Computed values

formula; space group; case; theory; volume [Å³/atom]; experiment
TlGe3TaO9; P-6c2; -; r2SCAN; 15.7; volume = 15.50 Å³/atom (diffraction)
NaRaBiTe3; Cmcm; -; r2SCAN+rVV10; 35.3; -
RhIn₂; P4/mmm; -; r2SCAN; 21.1; -
Ca₂Pt(OH)₂S₂; C2/m; -; r2SCAN; 15.0; -
Ti3MoC4; Cmmm; -; r2SCAN; 10.1; -
Mg₂₃Cd₇AuGaO₃₂; Cm; -; r2SCANh; 12.8; -
Cd2TeS; P3m1; -; r2SCANh; 30.0; -
Ca₂La₂Mn₂O₉; P321; -; HSE06; 12.8; -
LuScC; R3; -; r2SCAN; 19.0; -
Ba₄Sm₂Cu₅SbO₁₄; P4/mbm; -; r2SCAN; 14.0; -
Sr₃Pr₄O₉; P-3m1; -; r2SCAN; 16.6; -
Mn4ScN5; C2/m; -; r2SCAN; 9.6; -
Na₃Al₁₄Ge₂; I4/mmm; -; r2SCAN+rVV10; 18.5; -
NiCu₂Ag₃Al₂; P4/nmm; -; r2SCAN; 14.0; -
Y₅SiTe₄; C2/m; -; r2SCAN+rVV10; 28.3; -
Ba₅Ru₉O₂₈; P1; -; r2SCAN; 15.5; -
Cu₁₆B₁₅AsSe₁₆S₁₆; P1; -; r2SCANh; 15.7; -
K2PtAg3; P63/mmc; -; r2SCAN+rVV10; 22.0; -
Cu₂SiSeS₂; Cc; -; HSE06; 19.0; -
Si₉O₂N₆; P2₁; -; r2SCAN; 13.3; -
Ba4Ti6O13N; I4/mmm; -; r2SCAN; 12.8; -
KSc₄B₆O₂; P-3m1; -; r2SCAN; 11.2; -
LiBaGa₃N₄; P4₂/m; -; r2SCAN+rVV10; 12.7; -
CaAlB₃O₇; Cmme; -; r2SCAN; 8.5; volume = 8.51 Å³/atom (diffraction)
CaRhPd6; P63/mmc; -; r2SCAN; 15.7; -
V₁₀Re₃Fe₃Sb₂; Pmm2; -; r2SCAN; 14.9; -
Ba₃GeI₂; C2/m; -; HSE06; 45.1; Ba3GeI2 (Fddd): volume = 43.70 Å³/atom (diffraction)
RuTa₄N₃; P-6m2; -; r2SCAN; 12.1; -
YZrN₂; R-3m; -; r2SCAN; 13.2; -
NiPtAl₂; Fm-3m; -; r2SCAN+rVV10; 13.1; -
Hf₄In₂C₃; C2/m; spin-paired calculation; r2SCAN; 16.0; -
ScMgNi₄; F-43m; -; r2SCAN; 13.0; -